compound; symmetry; case; experiment; theory; result
D023 TiAl3; -; (100)-oriented surface, 7.8 Å film; -; r2SCAN; γ_surf 1.86 J/m²
GeSi3; P2/m, monoclinic; (001)-oriented surface, 6.7 Å film, hydrogen-capped; -; PBEsol; ionization potential 4.58 eV
matlockite-type BaFCl; P4/nmm; -; volume = 23.25 Å³/atom (diffraction); PBE; average volume per atom 23.9 Å^3/atom
magnesium zinc cadmium telluride (Mg3ZnCd2Te6); P31m, trigonal; -; -; PBEsol; "directionally averaged hole effective mass (harmonic mean) 0.281 m₀; G_Hill 13.31 GPa; Young's modulus (Voigt–Reuss–Hill average) 35.91 GPa; ω_max(Γ) of the simulation cell 252.6 cm^-1; ΔE_mix vs. P3m1 MgZnTe2 and P3m1 MgCdTe2 -3.396 meV atom⁻¹; Hill-averaged Poisson ratio 0.349"